{"formula": "NbP", "sg": "I41md", "xc": "PBEsol", "bulk modulus K [GPa]": 202, "measured": "bulk modulus 207 GPa (synchrotron XRD in a diamond anvil cell)"}
{"formula": "LiNbO3-type manganese metastannate", "xc": "rigid-ion Morse (force field)", "remark": "not the ground state", "bulk modulus K [GPa]": 166, "measured": "MnSnO3 (perovskite, Pnma): bulk modulus 196 GPa (high-pressure phase, extrapolated to zero pressure, diamond-anvil powder XRD)"}
{"formula": "Ti3NbN4", "sg": "Cmmm, #65", "xc": "PET-OMAD-S (machine-learned potential)", "bulk modulus K [GPa]": 267}
{"formula": "GaAlNP", "sg": "P3m1", "xc": "PBEsol", "bulk modulus K [GPa]": 115}
{"formula": "ordered Si0.5Ge0.4Sn0.1", "sg": "R3m, #160", "xc": "PET-OMAD-S (machine-learned potential)", "bulk modulus K [GPa]": 71}
{"formula": "ordered Ba0.5Sr0.5Cd", "sg": "Fm-3m, #225", "xc": "PET-OMAD-S (machine-learned potential)", "bulk modulus K [GPa]": 26}
{"formula": "InAlBAs3", "sg": "P3m1, #156", "xc": "MACE-MPA-0 (machine-learned potential)", "bulk modulus K [GPa]": 69}
{"formula": "ordered AgGaS1.5Te0.25Se0.25", "sg": "P1, #1", "xc": "PET-OMat-S (machine-learned potential)", "bulk modulus K [GPa]": 54}
{"formula": "TiNiSi4", "sg": "R-3m, #166", "xc": "SevenNet-l3i5 (machine-learned potential)", "bulk modulus K [GPa]": 114}
{"formula": "magnesium silicon nitride (MgSiN2)", "sg": "R3m, #160", "xc": "PBE+D3(BJ)", "bulk modulus K [GPa]": 160, "measured": "MgSiN2 (Pna21): bulk modulus 184 GPa (powder)"}
{"formula": "ordered Sc0.5Al0.5BN2", "sg": "Pm, #6", "xc": "PET-MAD-S 1.6+D3(BJ) (machine-learned potential)", "bulk modulus K [GPa]": 217}
{"formula": "Na2Au3", "sg": "Immm", "xc": "PBE", "bulk modulus K [GPa]": 43}
{"formula": "SnPtS4", "sg": "P2/m", "xc": "PBE+D3(BJ)", "bulk modulus K [GPa]": 45}
{"formula": "HfSn3Se2S6", "sg": "C2/m", "xc": "PBE+D3(BJ)", "bulk modulus K [GPa]": 35}
{"formula": "ordered Al0.75Ga0.25Sb0.25As0.75", "sg": "R3m, #160", "xc": "MACE-MPA-0+D3(BJ) (machine-learned potential)", "bulk modulus K [GPa]": 75}
{"formula": "Rh2SbSe8", "sg": "P-1, #2", "xc": "PBE", "bulk modulus K [GPa]": 55}
{"formula": "HfZrCl8", "sg": "P2", "xc": "optB88-vdW", "bulk modulus K [GPa]": 17}
{"formula": "Al5GaN4P2", "sg": "P31m", "xc": "PBEsol", "bulk modulus K [GPa]": 139}
{"formula": "ordered InP0.25As0.5Sb0.25", "sg": "Pmm2, #25", "xc": "MACE-MPA-0 (machine-learned potential)", "bulk modulus K [GPa]": 51}
{"formula": "TaNbN", "sg": "P1", "xc": "PET-MAD-S 1.6 (machine-learned potential)", "bulk modulus K [GPa]": 230}
{"formula": "Bi6Sb2AsPO8Cl2", "sg": "P1", "xc": "MACE-MPA-0 (machine-learned potential)", "bulk modulus K [GPa]": 25}
{"formula": "SnSi", "sg": "Imm2", "xc": "r2SCAN", "bulk modulus K [GPa]": 58}
{"formula": "ordered In0.25Ga0.25Al0.5As0.25Sb0.75", "sg": "Pm, #6", "xc": "PBEsol", "bulk modulus K [GPa]": 53}
{"formula": "ordered Cs0.5Li0.5Br0.5Cl0.5", "sg": "P4/nmm, #129", "xc": "PET-OMat-S (machine-learned potential)", "bulk modulus K [GPa]": 15}